Calculated properties

Within PBEsol, MgHgF2 in R-3m is found to have a cell volume per atom of 17.6 Å3/atom.

LuTaN2O in Fmmm was studied in HSE06, where its cell volume per atom equals 12.0 Å3/atom.

Within LDA, MgZnGa2Al2O8 in Imm2 is found to have a cell volume per atom of 9.7 Å3/atom.

InGaO3 in Cmc2_1 was studied in r2SCAN+D3(BJ), where its cell volume per atom equals 12.3 Å3/atom. Experiment gives InGaO3 (P63/mmc) a volume of 11.42 Å³/atom (diffraction).

Within PBEsol, SrZn2P2 in P-3m1 is found to have a cell volume per atom of 19.9 Å3/atom.

Within PBEsol, Sb2Ge2O7 in C2/m is found to have a cell volume per atom of 13.3 Å3/atom.

Within PBEsol, Ga2AsSb in C2/m is found to have a cell volume per atom of 20.9 Å3/atom.

Within HSE06, rutile-type CaCl2 is found to have a cell volume per atom of 28.9 Å3/atom. In experiments on CaCl2 (Pnnm), the volume is 28.09 Å³/atom (diffraction).

Within HISS, Mg8Au2Cu4AlGa in P2/m is found to have a cell volume per atom of 17.0 Å3/atom.

IrGa2O6 in Pnnm was studied in r2SCAN+D3(BJ), where its cell volume per atom equals 10.6 Å3/atom.

Within PBEsol, Nb4Mo3Ni in Pmmm is found to have a cell volume per atom of 15.8 Å3/atom.

RbReO4 in I41/a was studied in AM05, where its cell volume per atom equals 19.9 Å3/atom.

Within LDA, Si6Ge5C in P31m is found to have a cell volume per atom of 18.7 Å3/atom.

Within PBEsol, Ru4Ir4Ni in I4/mmm is found to have a cell volume per atom of 13.4 Å3/atom.

Within r2SCAN, Sc2FeZnC in C2/m is found to have a cell volume per atom of 15.0 Å3/atom.

CoPd4 in C2/m was studied in SevenNet-0 (machine-learned potential), where its cell volume per atom equals 14.8 Å3/atom.